Simulation summary

Task: estimate the r²SCAN result for RbF in F-43m.
Answer: heat of formation -2.75 eV atom⁻¹
Experiment gives RbF (B1, Fm-3m) a formation enthalpy of -557.7 kJ/mol (298.15 K).

Task: estimate the HSE06+D3 result for PSI in Ama2.
Answer: heat of formation -0.08 eV atom⁻¹

Task: estimate the r²SCAN result for LiCaP in Pnma.
Answer: heat of formation -1.20 eV atom⁻¹

Task: estimate the r²SCAN result for HfOs2P2 in P-3m1.
Answer: heat of formation -0.63 eV atom⁻¹

Q: What does r²SCAN give for YRuH3 in Cmcm?
A: The heat of formation is -0.55 eV atom⁻¹.

Q: What does PBEsol give for Li2Th(CN2)3 in P6322?
A: The heat of formation is -0.65 eV atom⁻¹.

Q: What does r²SCAN give for KAlO2 in I-42d?
A: The heat of formation is -2.79 eV atom⁻¹.
In the lab, KAlO2 (Pbca) shows a formation enthalpy of -1141 kJ/mol (298 K).

Task: estimate the r²SCAN result for LaNi5H6 in P3m1.
Answer: heat of formation -0.24 eV atom⁻¹

Q: What does PBEsol give for Y2PtZn in Fm-3m?
A: The heat of formation is -0.78 eV atom⁻¹.

Task: estimate the r²SCAN result for Pb5Zn8S8 in P3m1.
Answer: heat of formation -0.69 eV atom⁻¹

Task: estimate the r²SCAN result for KC8 in P6/mmm.
Answer: heat of formation -0.05 eV atom⁻¹
Measurements on KC8 (Fddd) find a formation enthalpy of -32.1 kJ/mol.

Q: What does r2SCAN+rVV10 give for CsKNi3As3 in Amm2?
A: The heat of formation is -0.41 eV atom⁻¹.

Q: What does r²SCAN give for LiCuHfSe2S in Cmcm?
A: The heat of formation is -1.22 eV atom⁻¹.

Task: estimate the r²SCAN result for YNiSi in P63/mmc.
Answer: heat of formation -0.82 eV atom⁻¹

Q: What does rev-vdW-DF2 give for LaBiOSe2 in P4/nmm?
A: The heat of formation is -1.80 eV atom⁻¹.

Task: estimate the r2SCAN+U result for Li2NiTiO4 in P2/c.
Answer: heat of formation -2.45 eV atom⁻¹

Task: estimate the r2SCAN+rVV10 result for BaRh2P2 in I4/mmm.
Answer: heat of formation -1.10 eV atom⁻¹

Q: What does r2SCAN+rVV10 give for YSeS in Cmcm?
A: The heat of formation is -1.95 eV atom⁻¹.

Task: estimate the vdW-DF3-opt2 result for Hf2Ta3Se2 in I4/mmm.
Answer: heat of formation -0.64 eV atom⁻¹

Q: What does r²SCAN give for KNa(N3)2 in P4/mcc?
A: The heat of formation is -0.14 eV atom⁻¹.

Task: estimate the r²SCAN result for MgHfSb in I4/mmm.
Answer: heat of formation -0.48 eV atom⁻¹

Task: estimate the r²SCAN result for Na3Hg2 in P42/mnm.
Answer: heat of formation -0.18 eV atom⁻¹
When it is measured, the formation enthalpy is -94.12 kJ/mol (powder, calorimetry).

Task: estimate the r²SCAN result for ZnSc2Se4 in Fd-3m.
Answer: heat of formation -1.64 eV atom⁻¹

Task: estimate the r2SCAN+rVV10 result for BaBeSiO4 in P31c.
Answer: heat of formation -3.24 eV atom⁻¹

Task: estimate the r²SCAN result for monoclinic double perovskite Sr2YNbO6.
Answer: heat of formation -3.39 eV atom⁻¹

Q: What does r²SCAN give for MgTi4C2S in P-6m2?
A: The heat of formation is -0.97 eV atom⁻¹.

Q: What does HSE06 give for CuScTe2 in R3m?
A: The heat of formation is -0.99 eV atom⁻¹.

Task: estimate the r2SCAN+rVV10 result for PdTeO3 in C2/m.
Answer: heat of formation -0.82 eV atom⁻¹

Q: What does r²SCAN give for Ni4AlB4 in Immm?
A: The heat of formation is -0.23 eV atom⁻¹.

Q: What does r²SCAN give for Y2O2S in Immm?
A: The heat of formation is -3.44 eV atom⁻¹.

Task: estimate the r²SCAN result for LiTi2Co in Fm-3m.
Answer: heat of formation 0.01 eV atom⁻¹

Q: What does HSE06 give for TlBiTi2O6 in R3m?
A: The heat of formation is -2.20 eV atom⁻¹.